SrMgZnGa2 (I-4m2, No. 119) was studied in r²SCAN, where its lowest ω_opt(Γ) (< 0 if imaginary) equals 95.13 1/cm.
L12 PdCu3 (Pm-3m) (at 3 GPa) was studied in PET-MAD-S 1.6 (machine-learned potential), where its V/N equals 12 Å³ per atom. When PdCu3 (Pm-3m) at ambient pressure is measured, the volume is 12.56 Å³/atom (diffraction).
KTlO2 (P63/mmc, No. 194) (on the lattice of KInO2) was studied in r²SCAN+D3(BJ)-ATM, where its calculated minimum direct band gap equals 1.700 eV.
Bi2Cl2I3Br (P1) was studied in rVV10, where its average electron effective mass equals 0.53 m0.
Within rMS-RPBEl, KBe2BO3F2 (R32, No. 155) (-2.25% biaxial strain in the (10-10) plane, other dimensions held) is found to have an energy difference ΔE with respect to the unstrained lattice of 6.447 meV per atom and an average of the two in-plane principal stresses (tension taken as positive) of -3.183 GPa.
BaYNO (P4/mmm) was studied in PBEsol, where its elastic stiffness constant C44 equals 56.96 GPa, its ν_H equals 0.250, its longitudinal acoustic velocity (polycrystalline average) equals 5.752 km/s, its polycrystalline shear wave velocity equals 3.319 km/s and its Debye temperature from elastic constants equals 420.5 K.
Within PET-OMat-S (machine-learned potential), LaYAl2 (P4/mmm, No. 123) is found to have a B_0 of 56 GPa.
Within r²SCAN, ZnSc2O4 spinel (remark: without LO-TO splitting) is found to have a highest-frequency Γ mode without LO–TO splitting of 633 1/cm.
ordered In0.125Ga0.625Al0.25P (R3m, No. 160) was studied in r²SCAN, where its V/N equals 21 Å³ per atom.
ordered Mg0.8Zn0.2O (Immm, No. 71) (at 6 GPa) was studied in HSE06, where its calculated energy gap equals 5.4 eV.
Ca2CdZnTe2Se2 (Pmm2) was studied in r²SCAN+SOC, where its formation energy equals -1.2 eV per atom.
HfPtNiCu (Pmmm, No. 47) was studied in WC, where its calculated energy gap equals 0.0 eV.
NiAg2Sn2 (P-6m2, No. 187) was studied in PBEsol, where its lowest ω_opt(Γ) (< 0 if imaginary) equals 72.78 1/cm.
Nb3Mo5 (Amm2, No. 38) was studied in PET-OMat-S (machine-learned potential), where its isotropic shear modulus μ (Hill approximation) equals 76.02 GPa, its E_Hill equals 204.6 GPa, its ν_H equals 0.346, its longitudinal acoustic velocity (polycrystalline average) equals 5.836 km/s, its polycrystalline shear wave velocity equals 2.835 km/s and its Debye temperature from elastic constants equals 371.4 K.
Within Stillinger-Weber (force field), Zn7Se4S2Te (Cm, No. 8) is found to have a B_0 of 78 GPa.
Y2NiMg (P4/mmm) was studied in r²SCAN, where its formation energy equals -0.2 eV per atom.
Within r²SCAN, ScZrCu2 (P4mm) is found to have a mass density of 6.349 g/cm^3, an avg. NN distance r_NN of 2.677 Å, a cell parameter a of 3.272 Å, a c-axis length of 6.431 Å and a Sc-site bond length averaged over the 5 nearest neighbours of 2.776 Å.
Within HSE06, Ag3Al5 (Cmm2) is found to have a DOS within ~0.2 eV of E_F of 0.310 states/eV per atom.
Within PBEsol, AgCu5 (Cmmm, No. 65) is found to have a Debye temperature from elastic constants of 331.1 K.
Within HISS, SrRu2GeAs (I4mm, No. 107) is found to have a V/N of 19 Å³ per atom.
Within r²SCAN, Ti2N2O (I4/mmm) (on the lattice of Zr2N2O) is found to have a calculated energy gap of 1.1 eV.
Within r²SCAN, RbAu3Si (R3m, No. 160) (+0.5% biaxial strain in the (11-20) plane) is found to have a calculated energy gap of 0.1 eV.
WInO4 (Cmmm, No. 65) was studied in HSE06, where its formation energy equals -1.8 eV per atom.
2H-vanadium ditelluride was studied in HSE06, where its largest local magnetic moment (spin contribution) equals 1.459 μ_B.